Calculated properties

* ZrTi4N5 [C2/m], neutral Zr-on-Ti antisite (site 1 of 2), 30-atom cell: r2SCAN N(E) within ~0.4 eV of EF 0.399 states/eV per atom
* trigonal Mg2HgS2Se [P3m1], Br_Se, 1/4 substitution: TPSS (remark: doubtful: it includes the strain energy of another functional's geometry) substitution energy E_sub 0.5 eV
* ThCr2Si2-type YIr2Si2: r2SCAN lattice parameter along the a axis 4.064 Å, unit cell dimension c 9.926 Å [lab value: a = 4.048 Å (ThCr2Si2-type (low-temperature polymorph), 300 K, powder XRD)]
* orthorhombic TiNbO4 [Cmmm], (100) slab, 6.6 Å thick film: PBEsol workfunction 4.7 eV
* monoclinic ZrTiSiGe [P21/m]: PBEsol mean atomic volume 16 Å³/atom
* In3Ga2P3As2 [Imm2], (100) surface, 4.1 Å film: RPBE (remark: doubtful: it includes the strain energy of another functional's geometry) surface energy σ 0.4 J m⁻²
* rhombohedral Mg2Cu3Ag [R-3m]: LDA N(E) within ~0.4 eV of EF 0.373 states/eV per atom
* tetragonal MgZnSe2 [P-4m2]: WC mean atomic volume 24 Å³/atom
* nickel monosilicide (NiSi), (001)-oriented film, thickness ~11 Å, Ge replacing the outermost Si atoms: PBE theoretical bandgap 0.0 eV
* orthorhombic W2MoSi6 [Fmmm]: r2SCAN (remark: doubtful: it includes the strain energy of another functional's geometry) formation energy -0.4 eV/atom
* tetragonal HZO (HfZrO4) [P-4m2], Hf_Zr⁰, 24-site supercell: PBE mean radial shift ⟨Δr⟩ of the defect's first neighbours (negative if inward) -0.017 Å, displacement d_max of the most displaced host atom 0.017 Å
* orthorhombic GeSi3O8 [Cmmm], V_O⁰ (site 3 of 3), 24-atom cell, μi = μi(pure element): PBEsol (remark: doubtful: it includes the strain energy of another functional's geometry) formation enthalpy 6.5 eV
* monoclinic ZrTa2C3 [C2/m], Sc_Zr, Sc doping level: 16.7%: PBE N(E) within ~0.4 eV of EF 0.281 states/eV per atom
* monoclinic Hg2ZnTe2S [Cm]: PET-MAD-S 1.6 (machine-learned potential) transverse elastic wave velocity in the polycrystal 1.554 km s⁻¹, Debye temperature from elastic constants 167.8 K
* orthorhombic MnCoPdNi [Pmm2], (110) slab, 8.5 Å thick film: revPBE (remark: doubtful: it includes the strain energy of another functional's geometry) surface energy σ 1.6 J m⁻²
* dolomite (CaMgC2O6), B_C, 1/8 substitution: vdW-DF-C09 net spin magnetization integrated over the cell 1 μ_B, largest atomic spin magnetic moment 0.283 μ_B